compound	space group	case	method	remark	result	measured
Pb3Ge3S2Se2Te2	Cm	on the lattice of Sn3Ge3S2Se2Te2	DFT-PBEsol	-	lowest optical phonon frequency at Γ (imaginary shown as negative) -54.96 cm^-1	-
Ac2YTl3Te6	C2/m	+1% biaxial strain in the (010) plane	MACE-MPA-0 (machine-learned potential)	-	atomic volume 40 Å^3/atom	-
cubic Y3Mg	#221	on the lattice of Y3Al	DFT-PBEsol	-	N(E) within ~0.2 eV of E_F 1.459 states/eV per atom; ⟨v_F⟩ 2.426 10⁵ m/s; Drude plasma energy ħω_p averaged over directions 3.486 eV; bulk resistivity × MFP, directional mean 11.46 10⁻¹⁶ Ω m²	-
rhombohedral Ir4NiSi2	#166	+3% biaxial strain in the (0001) plane	PET-OMAD-S (machine-learned potential)	-	elastic strain energy 31.93 meV/atom; mean in-plane stress σ_∥ (positive = tensile) 12.30 GPa	-
trigonal AlB2P3	#156	-	RPA@r2SCAN	-	E_f -0.3 eV atom⁻¹	-
trigonal BeCd5Se2Te4	#156	-	PET-OMat-S (machine-learned potential)	-	lowest optical phonon frequency at Γ (imaginary shown as negative) 20.91 cm^-1; orientation-averaged phonon thermal conductivity at 300 K 2.412 W/(m K); basal-plane (⊥ c) lattice thermal conductivity at T = 300 K 2.450 W/(m K); c-axis phonon thermal conductivity κ_ph at T = 300 K 2.335 W/(m K); orientation-averaged phonon thermal conductivity at 300 K for isotopically pure material 2.446 W/(m K)	-
NaGeO6I	P312	-	WC	doubtful	orientationally averaged effective hole mass (harmonic average) 6.055 m0	-
hexagonal BiSeI	#186	-	vdW-DF-cx	without LO-TO splitting	highest-frequency Γ mode without LO–TO splitting 180 cm^-1	BiSeI (Pnma): highest zone-centre phonon 181 cm⁻¹ (film, Raman)
triclinic CuInGeTe3Se	#1	-	SCAN+rVV10	doubtful: it includes the strain energy of another functional's geometry	E_f -0.2 eV atom⁻¹	-
monoclinic TaNbPt2Au8	#12	-	DFT-r2SCAN	-	E_f -0.1 eV atom⁻¹	-
rhombohedral Sc2B	#166	on the lattice of Y2B	DFT-PBEsol	-	N(E) within ~0.2 eV of E_F 1.024 states/eV per atom; ⟨v_F⟩ 1.977 10⁵ m/s	-
SrHfNiAs2	I-4m2	on the lattice of SrTiNiAs2	DFT-PBEsol	without LO-TO splitting	highest-frequency Γ mode without LO–TO splitting 264 cm^-1	-